Calculated properties

Task: estimate the r²SCAN result for Zr6CN2 [C2/m, No. 12].
Answer: area-weighted mean surface energy from the Wulff construction 1.884 J/m^2, relative area of the most exposed facet family in the Wulff construction 46 %, equilibrium morphology flatness 1.07, elongation of the equilibrium crystal habit 1.02, degree of sphericity of the equilibrium crystal habit 0.89 and E_form (5 nm NP) -0.864 eV/atom

Task: estimate the HSE06+D3 result for Cu3Er3Sb4 [I-43d, No. 220].
Answer: mass density 9.73 g/cm^3 and signed distance to the hull of all other phases (positive above) -48 meV per atom

Task: estimate the r²SCAN result for Nb7Sr16AsO24N8 [Amm2, No. 38].
Answer: theoretical band gap 0.93 eV

Task: estimate the r²SCAN+rVV10 result for Zn4Te3S [Pmm2, No. 25].
Answer: bulk modulus K 57 GPa

Q: What does r²SCAN give for Ga2RuNp [Cmcm, No. 63] (remark: the magnetic order is undecided)?
A: The net magnetic moment μ is 0.89 μB/atom.

Q: What does r²SCAN+rVV10 give for InAl2N3 [P63mc]?
A: The net magnetic moment μ is 0.00 μB/atom.

Task: estimate the r²SCAN result for Zn3Au [P6_3/mmc, No. 194].
Answer: net magnetic moment μ 0.00 μB/atom

Q: What does r²SCAN give for PdBi17Y6O36 [P1, No. 1]?
A: The mass density is 7.69 g/cm^3, the signed distance to the hull of all other phases (positive above) is 98 meV per atom and the energy of cohesion is 4.66 eV/atom.

Task: estimate the r²SCAN result for Ti2CdN [P63/mmc].
Answer: bulk modulus K 142 GPa

Q: What does r²SCAN give for a neutral O vacancy in PbNiO3 [R3c] (O-rich)?
A: The formation energy is 1.95 eV.

Q: What does r²SCAN give for the (210) surface of PtHfGe [Pnma, No. 62]?
A: The work function is 4.42 eV.

Task: estimate the r²SCAN result for In2Au2Sr [Pnma, No. 62].
Answer: lowest formation energy of an AB + BA antisite defect pair 0.72 eV

Q: What does r²SCAN give for Zr2ScN3 [P-3m1, No. 164] (non-spin-polarized)?
A: The mass density is 6.30 g/cm^3, the energy of cohesion is 7.00 eV/atom and the density of states at the Fermi energy is 0.258 per eV per atom.

Q: What does r²SCAN give for a neutral O vacancy (V_O) in AlCo2O4 [Imma, No. 74]?
A: The change in net magnetic moment per vacancy is 0.00 μ_B.

Task: estimate the r²SCAN result for A15 InNb3.
Answer: atomic volume 18.7 A^3/atom
In experiments on it, the volume is 18.64 Å³/atom (diffraction).

Task: estimate the HSE result for ZnMg2O3 [Immm, No. 71] (remark: or more).
Answer: smallest HSE06-calculated vertical energy difference between the electron band and the next band near the CB edge 3 eV and minimum vertical separation between the two lowest conduction bands near the CBM (HSE06, up to 5 eV) 5.00 eV

Task: estimate the r²SCAN result for Li3PS4 [I-42m, No. 121].
Answer: formation energy per atom -1.07 eV/atom

Q: What does an optimally tuned hybrid (PBE-based) give for SrHCl [P4/nmm, No. 129]?
A: The tuned fraction of short-range exact exchange is 39.6 % and the spread Ω of the Wannier function used in the optimal tuning is 1.89 Å².

Q: What does HSE give for K3Bi2I6Br3 [P-3m1]?
A: The theoretical smallest direct band-gap energy Eg,dir is 2.65 eV and the bandgap calculated with spin–orbit coupling (SOC) is 1.85 eV.

Task: estimate the r²SCAN result for Ga2Ta4C [Pbam, No. 55].
Answer: mass density 13.21 g/cm^3, signed distance to the hull of all other phases (positive above) 120 meV per atom, energy of cohesion 6.83 eV/atom and density of states at the Fermi energy 0.37 per eV per atom

Q: What does HSE give for CuAg2SbO4 [P1, No. 1]?
A: The theoretical band gap is 0.50 eV.

Q: What does r²SCAN+rVV10 give for Ga3Ru [P4_2/mnm, No. 136]?
A: The formation energy per atom is -0.38 eV/atom.

Q: What does r²SCAN give for a neutral O vacancy (V_O) in tetragonal Mo3Gd2O12 (O-rich conditions)?
A: The formation energy is 5.09 eV.

Q: What does r²SCAN give for YTaAs2O12Se [Cc, No. 9]?
A: The net magnetic moment μ is 0.00 μB/atom.